sX-LDA run on CaTaNO2 (I4/mcm) finished: mean electron mass = 0.33 m_e
DFT (r2SCAN) run on NiAgS2 (P6_3/mmc, #194), biaxially strained by +1.5% in the (0001) plane finished: reflectance at 589 nm = 49.27 %, refractive index at 589 nm = 3.210, extinction coefficient at 589 nm = 2.754, refractive index at 193 nm = 1.285, extinction coefficient at 193 nm = 1.103
hybrid DFT (HSE06) run on SiO2 (silica) (I4/m, #87), at the lattice parameters of GeO2 finished: computed smallest direct gap = 5.946 eV; vs experiment: unstrained SiO2 (P42/mnm): optical gap = 8.75 eV (single crystal, 290 K, optical absorption threshold)
DFT (r2SCAN) run on CoNiAg2 (P-6m2) finished: volume = 14 Å³/atom
DFT (PBEsol) run on Ti2LaKO6 (Amm2, #38), starting from the Amm2 structure finished: energy of formation = -3.2 eV/atom
DFT (r2SCAN) run on Co3FeSc2 (R-3m, #166) (remark: doubtful: two programs disagree under PBEsol) finished: net moment = 0.8 μB/atom
rVV10 run on MnVSrP2 (I-4m2, #119) (remark: doubtful) finished: elastic constant C13 = 49.43 GPa, elastic constant C33 = 95.44 GPa, elastic constant C44 = 33.54 GPa, largest spin moment on one atom = 2.360 μB, magnetocrystalline anisotropy (positive for an easy axis) = 0.050 meV/atom, magnetocrystalline anisotropy per volume (positive for an easy axis) = 0.431 MJ/m³
DFT (r2SCAN) run on PbHg4Te5 (R-3m, #166) finished: energy of formation = -0.1 eV/atom